First-principles data

crystal & symmetry & case & functional & remark & result & lab value \\
\hline
AsF5 & P6_3/mmc & - & r2SCAN+rVV10 & - & volume per atom 13.7 Å³/atom & volume = 15.42 Å³/atom (diffraction) \\
Sr2Cu2CoO2Se2 & I4/mmm & - & DFT (r2SCAN) & - & crystal density 6.13 g/cm³; ΔE vs. competing phases 36 meV atom⁻¹; cohesive energy of the solid 4.50 eV per atom & - \\
orpiment (As2S3) & P2_1/c & - & r2SCAN+rVV10 & - & ΔEf -0.17 eV per atom & formation enthalpy = -91.6 kJ/mol (orpiment, 298.15 K) \\
BSe2 & P2_1/c & - & HSE06+D3 & - & volume per atom 22.7 Å³/atom & - \\
Ti3ON3 & I-43m & - & DFT (r2SCAN) & - & G-modulus 125.3 GPa; Young's modulus of elasticity 304 GPa & - \\
Ta2Mn3Ru & P6_3/mmc & - & DFT (r2SCAN) & - & net magnetization 0.00 μB per atom & - \\
BiMn2O5 & Pbam & transition: Néel & HSE06 fit to orders & - & paramagnetic Curie temperature θp by energy-mapping analysis with HSE06 -53 K & Curie-Weiss temperature = -236 K (orthorhombic) \\
Ba4Ti3O10 & Fmm2 & - & r2SCAN+rVV10 & - & volume per atom 13.8 Å³/atom & - \\
HfTi3As2 & I4mm & (114) face & DFT (r2SCAN) & - & surface energy per unit area 1.89 J m-2 & - \\
B2 FeRh & Pm-3m & - & DFT (r2SCAN) & - & bulk modulus K 216 GPa & - \\
ThNiIn & P-62m & - & r2SCAN+rVV10 & - & net magnetization 0.00 μB per atom & - \\
VAl & Cmmm & - & DFT (r2SCAN) & - & largest atomic magnetic moment 1.55 Bohr magnetons; μ0M 0.00 T; unsigned degree of spin polarisation at EF 0.00 %; ferromagnetic stabilization energy relative to the lowest competing magnetic order -58 meV per magnetic atom & - \\
ZrVF6 & Fm-3m & - & r2SCAN+U & not an altermagnet & current spin polarization P (maximized over direction) 0.00 %; largest altermagnetic band splitting 0.00 eV; average altermagnetic spin splitting 0.000 eV & - \\
Cu3AlS4 & I-42m & - & DFT (r2SCAN) & - & net magnetization 0.00 μB per atom & - \\
BaTa6O16 & Amm2 & - & DFT (r2SCAN) & - & ΔEf -3.17 eV per atom & - \\
Heusler Co2MnSn & - & - & DFT (PBEsol) & - & net magnetization 1.25 μB per atom & saturation moment per atom = 1.258 μB (5 K, SQUID magnetometry) \\
defect chalcopyrite ZnGa2S4 & - & - & DFT (r2SCAN) & - & net magnetization 0.00 μB per atom & - \\
TiV5 & P-1 & (110) face & DFT (PBEsol) & - & surface energy per unit area 2.61 J m-2 & - \\
orthorhombic CaHfO3 & - & gap: HSE06, wavelength: 257, thickness: 500 & r2SCAN with independent particles and HSE06's gap, where absorption reaches 1 per μm & - & optical absorption edge taken at α = 1 μm⁻¹ 6.28 eV & - \\
Na2TlBi & Fm-3m & - & r2SCAN+rVV10 & without spin-orbit coupling & calculated energy gap 0.35 eV & - \\
Gd3YO6 & R-3 & - & hybrid DFT (HSE06) & - & largest atomic magnetic moment 6.86 Bohr magnetons; μ0M 0.00 T; ferromagnetic stabilization energy relative to the lowest competing magnetic order -2 meV per magnetic atom & - \\
CaV4O9 & P4/n & - & r2SCAN+U+rVV10 & - & G-modulus 48 GPa; Young's modulus of elasticity 117 GPa & - \\
Cu2CdSnSe3S & Cm & - & HSE06+D3 & - & HSE06 bulk modulus 68 GPa; HSE06 shear modulus G 23 GPa; modulus of elasticity (HSE06) 62 GPa; average sound speed v_avg 2.252 km/s; G_min 12.8 GPa & - \\
L12 Pt3In & - & (111) face & DFT (r2SCAN) & - & surface energy per unit area 1.42 J m-2 & - \\